Calculated properties

| Compound | Space group | Case | Functional | Remark | Result | experiment |
|---|---|---|---|---|---|---|
| Cs2Al2P2S | C2/m | (010) surface, 4.0 Å film | TASK | doubtful | computed band-gap energy 3.14 eV | - |
| Fe3As | P63/mmc | (0001) surface plane, 10.5 Å film | MACE-MPA-0 (machine-learned potential) | - | surface energy γ 1.01 J m-2 | - |
| La2O | P4/mmm | (110) surface plane, 12.8 Å film | HSE06 | doubtful: it includes the strain energy of another functional's geometry | surface energy γ 0.60 J m-2 | - |
| CoSn4 | P4/nbm | (100) surface, 9.3 Å film | r2SCAN+rVV10 | - | DOS near EF (about ±0.2 eV) 0.640 states/eV per atom | - |
| CuLa3 | Pnma | - | PBEsol | - | ΔEf -0.04 eV atom⁻¹ | - |
| CuSiO3 | Pmma | selenium on the copper site (Se_Cu), 1 in 8 | HSE06 | not the ground state; doubtful | computed maximum gap around the Fermi energy 2.486 eV | undoped CuSiO3 (dehydrated dioptase, R-3): band gap 3.52 eV (powder, 300 K, UV-VIS reflectance) |
| TiZrAs | I4/mmm | - | r2SCAN | - | ΔEf -1.11 eV atom⁻¹ | - |
| Bi3Sn3Cu4Au2 | P3m1 | zinc on the gold site (Zn_Au) (next to 6 Bi and 2 Cu), 1 in 6 | r2SCAN | - | cell length a 4.343 Å; c-axis lattice parameter 15.70 Å; avg. dopant–NN distance (8 neighbors) 2.856 Å; atomic volume change ΔΩ/Ω0 -0.353 % | - |
| Pt2In3 | P-3m1 | - | r2SCAN | - | DOS near EF (about ±0.4 eV) 0.218 states/eV per atom | - |
| Pd2NbZr3 | P4/mmm | - | PBEsol | - | lowest zone-center optical phonon frequency (negative if imaginary) 69.93 cm⁻¹ | - |
| AlCu2Ag2 | P3m1 | neutral antisite aluminum on the copper sublattice (Al_Cu) (site 2 of 4), 40-atom cell | PBEsol | - | DOS near EF (about ±0.4 eV) 0.270 states/eV per atom | - |
| Sc2Fe2CSn2 | C2/m | (010) surface plane, 5.1 Å film | PET-OMat-S (machine-learned potential) | - | surface energy γ 1.34 J m-2 | - |
| Sn2CdTe3 | I4/mmm | - | r2SCAN | - | cell length a 4.441 Å; c-axis lattice parameter 18.76 Å; crystallographic density Dx 6.578 g/cm3; mean NN distance 3.078 Å; minimum distance between any two atoms 3.063 Å | - |
| AgAuMg2 | - | (110) slab, about 9 Å thick, with Cu for the outermost Ag | HSEsol | doubtful | DOS near EF (about ±0.2 eV) 0.306 states/eV per atom | - |
| In3Ir2Ti3 | P-62m | (10-10) surface plane, 12.6 Å film | r2SCAN+SOC | - | work function φ 4.18 eV | - |
| HoSI | Pmmn | two-dimensional crystal, 1 layer | rVV10 | - | highest spin magnetic moment among all atomic sites 3.761 μ_B | - |